First-principles data

Formula & Symmetry & System & Theory & Remark & Result & measured \\
\hline
K3F2Br & Immm & +4.5% strain along the [100] axis, no transverse cell relaxation & SevenNet-0 (machine-learned potential) & without LO-TO splitting & highest zone-center phonon frequency 204 cm-1 & - \\
SrCdCu4O6 & Pmm2 & (001) biaxial strain, ε = +3.6% & MACE-MPA-0 (machine-learned potential) & - & energy relative to the unstrained cell 21.23 meV/atom; mean in-plane stress, positive in tension 7.499 GPa & - \\
Zr3Sn & Cmcm & - & HSE & - & density of states within about 0.2 eV of the Fermi level 0.513 states/eV per atom & - \\
Ta2Nb2AsBi3 & Pmm2 & - & GGA-PBEsol & - & density of states within about 0.2 eV of the Fermi level 0.275 states/eV per atom; shear modulus (Hill average) 56.79 GPa; Young's modulus (Hill average) 149.3 GPa; Poisson's ratio (Hill average) 0.315; longitudinal speed of sound in a polycrystal 4.134 km/s; transverse speed of sound in a polycrystal 2.150 km/s & - \\
Sc5C3N & P63mc & applied [0001]–[1-100] shear of +1.5% & HSE & - & theoretical band gap 0.66 eV & - \\
HgZn3S2Se2 & Pm & +1% uniaxial strain along [100] & HSE & - & theoretical band gap 1.78 eV & - \\
Y2HfNiCu2Al3 & Amm2 & - & GGA-PBEsol & - & elastic Debye temperature 314.9 K & - \\
Sc3InO4Cl2Br2 & Fmm2 & - & SCAN+rVV10 & doubtful: it includes the strain energy of another functional's geometry & energy of mixing from Sc2O2ClBr and In2O2ClBr in the Pmm2 structure 18.75 meV/atom & - \\
Ga6AlAsSb6 & Imm2 & +1% strain applied along the [100] axis & SG4 & - & energy relative to the unstrained cell 0.654 meV/atom; uniaxial stress, positive in tension 0.815 GPa & - \\
MgAlInSe4 & Imma & - & r²SCAN & - & mean distance from In to its 6 nearest neighbours 2.732 Å & - \\
CuPd5As & P4/mmm & - & SevenNet-0 (machine-learned potential) & - & shear modulus (Hill average) 40.33 GPa; Young's modulus (Hill average) 111.0 GPa; elastic constant C11 198.2 GPa; elastic constant C12 118.7 GPa; elastic constant C13 134.8 GPa; elastic constant C33 170.0 GPa & - \\
NaInS2 & I-42d & - & PET-OMAD-S (machine-learned potential) & without LO-TO splitting & highest zone-center phonon frequency 327 cm-1 & NaInS2 (rhombohedral layered, R-3m): highest zone-centre phonon 293 cm⁻¹ (film, 300 K, Raman) \\
ordered In0.5Ga0.5Se & P3m1 & applied [11-20]–[0001] shear of +1.5% & rVV10 & - & energy relative to the unstrained cell 0.188 meV/atom; shear stress 0.143 GPa & - \\
Cd4Al & Immm & using the Mg4Al cell parameters & r²SCAN & - & density of states within about 0.2 eV of the Fermi level 0.337 states/eV per atom & - \\
ZnAg3Zr4Bi4 & I4mm & - & r²SCAN & - & density 9.248 g/cm³; mean distance to the nearest neighbour 2.964 Å; lattice constant a 6.303 Å; lattice constant c 14.37 Å; mean distance from the Ag site to its 9 nearest neighbours 3.073 Å & - \\
ordered RbSe0.75S0.25 & P3m1 & - & MACE-MPA-0 (machine-learned potential) & without LO-TO splitting & highest zone-center phonon frequency 368 cm-1 & - \\
PdNiCuAl & I-4m2 & - & r²SCAN & - & formation energy -0.48 eV/atom & - \\
KHCl2 & I4/mcm & - & SevenNet-0 (machine-learned potential) & - & shear modulus (Hill average) 6.88 GPa; Young's modulus (Hill average) 17.62 GPa; elastic constant C11 30.21 GPa; elastic constant C12 19.25 GPa; elastic constant C13 5.06 GPa; elastic constant C33 15.11 GPa & - \\
CaCd2Ag2 & I4/mmm & using the CaAu2Ag2 cell parameters & HSE & - & theoretical band gap 0.00 eV & - \\
B5N3PAs & Imm2 & applied [001]–[100] shear of +0.75% & GW (G0W0@HSE06) & - & theoretical smallest direct gap 1.606 eV & - \\
LiNbOsGe & F-43m & - & MACE-MPA-0+D3(BJ) (machine-learned potential) & - & bulk modulus 244 GPa & - \\
InCrO2 & R-3m & under biaxial strain of +1.5% in the (11-20) plane, other dimensions fixed & MACE-MPA-0 (machine-learned potential) & - & lowest optical phonon at the zone centre (negative if imaginary) -47.59 cm⁻¹ & - \\
Zr3WSSe7 & Pm & using the Mo3WSSe7 cell parameters & r2SCAN+rVV10 & - & density of states within about 0.4 eV of the Fermi level 0.444 states/eV per atom & - \\
CaCu2Se2 & P-3m1 & - & DFT-LDA & - & theoretical band gap 0.79 eV & - \\
CS14 & R-3m & at a pressure of 4.5 GPa & HSE06+D3 & - & theoretical smallest direct gap 3.302 eV & - \\
CuAgB2O4 & C2 & - & RPA@r2SCAN & - & formation energy -1.65 eV/atom & - \\
B2NP & P-4m2 & -1% strain applied along the [001] axis & r²SCAN & - & mean transverse strain 0.204 % & - \\
Rb2LaYO4 & P2/m & - & SevenNet-0 (machine-learned potential) & - & bulk modulus 70 GPa & - \\
Sr3Ca3CoCu2Al3 & Cm & at a pressure of 2 GPa & HSE03+SOC & - & volume 29.0 Å³/atom & - \\
tetragonal Fe2B & I4/mcm & - & HISS & - & volume 9.4 Å³/atom & volume 9.24 Å³/atom (diffraction) \\
Ag4Au2TaNbS8 & P-4m2 & -2% biaxial strain in the (001) plane & RS-DDH & - & theoretical band gap 2.62 eV & - \\
Na2HgSiS2Se2 & C2 & - & GGA-PBEsol & - & lowest optical phonon at the zone centre (negative if imaginary) 47.34 cm⁻¹; mean electronic relative permittivity 6.450; long-wavelength refractive index (mean over directions) 2.540 & - \\